1. tetragonal Sn₅SeTe₄ [I4/mmm]: revTPSS (remark: doubtful: it includes the strain energy of another functional's geometry) formation energy -0.34 eV per atom
2. Sn2GeSi5 [Cm]: PET-OMat-S (machine-learned potential) formation energy 0.13 eV per atom
3. monoclinic Cd₅HgS₆ [Cm]: PBE+D3(BJ) (remark: doubtful: it includes the strain energy of another functional's geometry) formation energy -0.62 eV per atom
4. SnGeO4 [Pnc2]: SCAN (remark: doubtful: it includes the strain energy of another functional's geometry) formation energy -1.84 eV per atom
5. Ru5Mo3 [R32]: PET-OMat-S (machine-learned potential) formation energy 0.13 eV per atom
6. CaHgF4 [Cmmm]: SevenNet-l3i5 (machine-learned potential) formation energy -2.68 eV per atom
7. orthorhombic BaSrZr₂O₆ [Amm2]: r²SCAN formation energy -3.62 eV per atom
8. tetragonal Cu₂SnPAs [P4mm]: GGA-PBE formation energy 0.08 eV per atom
9. orthorhombic Ca₂Hf₂SiCl₅ [Immm]: SCAN (remark: doubtful: it includes the strain energy of another functional's geometry) formation energy -1.72 eV per atom
10. Cd3Hg2S3Se2 [R3m]: GGA-PBE formation energy -0.45 eV per atom
11. monoclinic Pd₃AgCu₂Sn₂ [Pm]: GGA-PBE formation energy -0.25 eV per atom
12. hexagonal KO [P6̄2m]: GGA-PBEsol formation energy -1.11 eV per atom; vs measured: K2O2 (Cmce): formation enthalpy = -494.1 kJ/mol (298.15 K)
13. monoclinic PtRu₃GeSi₃ [Pm]: GGA-PBE (remark: doubtful: it includes the strain energy of another functional's geometry) formation energy -0.52 eV per atom
14. monoclinic Zn₅S₄Se [Cm]: GGA-PBEsol formation energy -0.78 eV per atom
15. monoclinic HgZn₃SeSTe₂ [Cm]: GGA-PBEsol formation energy -0.42 eV per atom
16. pirquitasite (Ag₂ZnSnS₄) [I4̄]: PET-MAD-S 1.6 (machine-learned potential) formation energy -0.52 eV per atom
17. trigonal AuAg₂In [P3m1]: PET-OMat-S (machine-learned potential) formation energy 0.00 eV per atom
18. orthorhombic TaW₂Co₈Ni [Pmm2]: MACE-MPA-0 (machine-learned potential) formation energy -0.12 eV per atom
19. ZnGa2As2 [Cmmm]: r²SCAN formation energy 0.15 eV per atom
20. rhombohedral PbAl₂ZrO₆ [R32]: TPSS (remark: doubtful: it includes the strain energy of another functional's geometry) formation energy -2.65 eV per atom
21. cubic HfMoCo₄ [F4̄3m]: SevenNet-l3i5 (machine-learned potential) formation energy -0.24 eV per atom
22. hexagonal TiZn [P6̄m2]: r²SCAN (remark: doubtful: it includes the strain energy of another functional's geometry) formation energy 0.00 eV per atom
23. tetragonal Fe₅Co₆Pt₂Cu [P4mm]: PET-OMat-S (machine-learned potential) formation energy -0.04 eV per atom
24. B1 ScP: GGA-PBEsol formation energy -1.59 eV per atom; vs measured: formation enthalpy = -343 kJ/mol (298 K, Knudsen effusion at 1767-2209 K)
25. orthorhombic Rb₂CdCoF₆ [Cmmm]: PBE+U formation energy -2.67 eV per atom
26. rhombohedral InBAsP [R3m]: PET-MAD-S 1.6 (machine-learned potential) formation energy 0.19 eV per atom
27. cubic VN [Fm3̄m]: GGA-PBE formation energy -1.05 eV per atom; vs measured: formation enthalpy = -217.1 kJ/mol (fcc)
28. pyrite-type PtSb₂: GGA-PBE formation energy -0.46 eV per atom; vs measured: formation enthalpy = -159.6 kJ/mol (powder, high-temperature direct synthesis calorimetry)
29. orthorhombic Hf₃NbO₈ [Pmm2]: r²SCAN (remark: doubtful: it includes the strain energy of another functional's geometry) formation energy -3.54 eV per atom
30. orthorhombic In₅Al₂SbAs₆ [Imm2]: GGA-PBEsol formation energy -0.22 eV per atom
31. hexagonal HfN [P6₃/mmc]: GGA-PBEsol formation energy -1.95 eV per atom; vs measured: HfN (B1, Fm-3m): formation enthalpy = -88.2 kcal/mol (298 K)
32. ZnSnN2 [F-43m]: GGA-PBEsol (remark: doubtful: it includes the strain energy of another functional's geometry) formation energy 0.12 eV per atom